Computed values

compound; symmetry; expt.; functional; remark; result
BaV3NS4; Pm; -; r²SCAN; the magnetic order is undecided; magnetic moment per atom 0.00 μB per atom
monoclinic TeS7; P21, No. 4; -; HSE06; -; theoretical minimum direct energy gap 2.75 eV
triclinic molybdenum iridium germanide (Mo4Ir5Ge); P1, No. 1; -; r²SCAN; -; "density ρ 15.85 g/cm³; decomposition energy (negative if stable) 66 meV atom⁻¹; cohesive energy of the solid 6.48 eV per atom; Fermi-level density of states 0.57 per eV per atom"
MoMnSi; Pnma; -; r²SCAN; -; "maximum local magnetic moment 2.89 μ_B; μ0M 0.00 T; spin polarization ratio at the Fermi energy (absolute value) 0.00 %; energy by which FM order is favored over the best competing order -79 meV per magnetic atom"
hexagonal nickel vanadium oxide (Ni3VO5); P63/mmc, No. 194; -; r²SCAN+U; the magnetic order is undecided; magnetic moment per atom 0.00 μB per atom
CuCd2O3; C2/c; -; r²SCAN+U; -; magnetic moment per atom 0.00 μB per atom
beta-tellurium dioxide; Pbca, No. 61; optical gap 3.7 eV (optical absorption); r²SCAN+rVV10; -; theoretical minimum direct energy gap 2.56 eV
triclinic Ga2SiO3; P-1, No. 2; -; r²SCAN; -; "density ρ 3.95 g/cm³; decomposition energy (negative if stable) 83 meV atom⁻¹; cohesive energy of the solid 5.16 eV per atom"
rhombohedral magnesium zirconium nitride (MgZrN2); R-3m, No. 166; -; r²SCAN+rVV10; -; cell volume per atom 11.4 Å^3/atom
tetragonal iron molybdenum oxide (Fe2MoO6); P42/mnm, No. 136; -; r²SCAN+U; -; "density ρ 5.26 g/cm³; decomposition energy (negative if stable) 43 meV atom⁻¹"
In2SnO5; Cc; -; r²SCAN+rVV10; -; theoretical band-gap energy 1.95 eV
monoclinic NaCaMgAlSi4O12; C2, No. 5; -; r²SCAN; -; "density ρ 3.31 g/cm³; decomposition energy (negative if stable) 3 meV atom⁻¹; cohesive energy of the solid 6.16 eV per atom"